First-principles data

| formula | symmetry | case | measured | method | remark | result |
|---|---|---|---|---|---|---|
| Cd3Zn5S5Se3 | Pm | I substituting for Se (next to 3 Cd and 1 Zn), 1 in 6 | - | r2SCAN | - | ΔE_sub 1.95 eV |
| HfNiAl | P-62m | - | - | LAK | - | D(E) averaged from about 0.4 eV below to about 0.4 eV above E_F 0.390 states/eV per atom |
| hexagonal Mg7Sb | P-6m2 | neutral magnesium vacancy (site 1 of 3), 48-atom simulation cell | - | OFR2 | doubtful | D(E) averaged from about 0.4 eV below to about 0.4 eV above E_F 0.421 states/eV per atom |
| orthorhombic CsNa2P | Pmmn | strontium incorporated on the cesium sublattice, 1 out of 8 | - | r2SCAN+SOC | - | calculated widest band gap in the vicinity of the Fermi level 0.574 eV; calculated electronic gap between occupied and empty levels 0.000 eV |
| monoclinic CoPTe(010) surface | P21/c | 5.8 Å thick layer | - | PBEsol | - | ionization potential 4.81 eV |
| RuRh8 | I4/mmm | - | - | WC | doubtful: it includes the strain energy of another functional's geometry | E_f 0.00 eV atom⁻¹ |
| BaCaMg4Bi4 | Cmmm | - | - | TASK | - | calculated E_g 0.96 eV |
| rhombohedral Sn3Si5Ge8 | R3m | arsenic incorporated on the germanium sublattice (site 5 of 8), 1 out of 24 | - | PET-OMat-S (machine-learned potential) | - | ΔE_sub 0.33 eV |
| triclinic ZrSe2Br2 | P-1 | neutral native bromine interstitial, 30-atom simulation cell | - | HSE06+D3(BJ) | - | calculated electronic gap between occupied and empty levels 0.770 eV; net spin magnetization integrated over the cell 1 μ_B; maximum local spin moment 0.310 μ_B |
| Rh3Cu | R-3m | (11-20) surface, 6.7 Å film | - | BEEF-vdW | - | D(E) averaged from about 0.2 eV below to about 0.2 eV above E_F 1.611 states/eV per atom |
| Sr2ZnGa3Al4 | P-4m2 | - | - | HSEsol | - | D(E) averaged from about 0.4 eV below to about 0.4 eV above E_F 0.201 states/eV per atom |
| rhombohedral Te2Se | R3m | 2D slab, N = 4 layers | - | rVV10 | doubtful | workfunction 5.84 eV |
| B2 ThSb(110) surface | - | 8.1 Å thick layer | - | HSE06 | - | calculated E_g 0.00 eV |
| trigonal CaMg2N2 | P-3m1 | arsenic incorporated on the nitrogen sublattice, 1 out of 18 | undoped CaMg2N2 (trigonal P-3m1): band gap 3.2 eV (powder, 300 K, diffuse reflectance) | HSE06 | - | calculated widest band gap in the vicinity of the Fermi level 2.747 eV; calculated electronic gap between occupied and empty levels 2.747 eV |
| monoclinic TiHfTaSe6 | Cm | 2D slab, layer count 1 | - | optB88-vdW | - | D(E) averaged from about 0.2 eV below to about 0.2 eV above E_F 0.431 states/eV per atom |
| orthorhombic WReSe4 | Pmmn | 2D slab, N = 2 layers | - | optB86b-vdW | - | workfunction 4.28 eV |
| orthorhombic Cd6ZnS7 | F222 | - | - | WC | - | calculated widest band gap in the vicinity of the Fermi level 0.959 eV; calculated electronic gap between occupied and empty levels 0.959 eV |
| RhAl3 | P42/mnm | Ir substituting for Rh, 1 in 8 | - | PET-OMat-S (machine-learned potential) | - | ΔE_sub -0.03 eV |
| monoclinic SnGe2Si2C | Cm | - | - | r2SCAN | - | density 4.825 g/cm3; average distance from each atom to its closest neighbor 2.175 Å; unit-cell edge length a 12.68 Å; cell parameter along the b axis 3.685 Å; length of lattice vector c 5.391 Å; β angle of the conventional unit cell 114.9 degrees |
| monoclinic VGe2O6(001) surface | C2/c | 5.2 Å thick layer | - | HSE12s | doubtful: this k-mesh is coarse for a metal | ionization potential 6.21 eV |
| Pd3Se | P1 | neutral Se vacancy, 32-atom cell | - | r2SCAN | - | D(E) averaged from about 0.4 eV below to about 0.4 eV above E_F 0.602 states/eV per atom |
| hexagonal Y3Pd2Ga3Ge(10-10) surface | P-62m | 12.7 Å thick layer | - | SCAN+rVV10 | - | D(E) averaged from about 0.2 eV below to about 0.2 eV above E_F 0.467 states/eV per atom |
| hexagonal TaNiCu(11-20) surface | P-6m2 | 10.3 Å thick layer | - | rMS-RPBEl | - | workfunction 4.61 eV |
| rhombohedral KSbP2O8 | R-3 | nitrogen incorporated on the oxygen sublattice (4-fold site), 1 out of 32 | - | r2SCAN | - | net spin magnetization integrated over the cell 1 μ_B; maximum local spin moment 0.567 μ_B |
| Cs2NaUCl6 | Fm-3m | Br substituting for Cl, 1 in 18 | - | r2SCAN | - | net spin magnetization integrated over the cell 9 μ_B; maximum local spin moment 2.694 μ_B |
| CaZn2AlSi | - | (100) thin film, thickness ≈ 12 Å, indexed as {100} in the underlying tetragonal cell, Li substituted for the outermost Ca | - | PBEsol | - | workfunction 4.35 eV |
| Sc6MnAs2 | P-62m | - | - | PBEsol | - | lowest zone-center optical phonon frequency (negative if imaginary) 106.9 1/cm |
| Ba5CrN5 | C2/m | Cs substituting for Ba (site 2 of 4), 1 in 20 | - | r2SCAN | - | net spin magnetization integrated over the cell 1 μ_B; maximum local spin moment 0.038 μ_B |
| orthorhombic WPt2Si3 | Pmc21 | - | - | MS0 | - | cell volume per atom 14.5 Å^3/atom |
| monoclinic LaInZnTe3 | P21/m | - | - | r2SCAN | - | electron effective mass m* 0.24 m_e |
| cubic Mg2NiCu(110) surface | Fm-3m | 8.7 Å thick layer | - | optPBE-vdW | - | workfunction 3.97 eV |
| TaV5N10 | Cm | - | - | MACE-MPA-0 (machine-learned potential) | - | shear modulus (VRH average) 53.39 GPa; modulus of elasticity (Hill average) 141.2 GPa; highest Γ-point phonon frequency of the simulation cell 579.2 1/cm; Poisson's ratio (Hill) 0.322; speed of sound (longitudinal, polycrystalline) 6.114 km/s; aggregate shear-wave velocity V_S 3.131 km/s |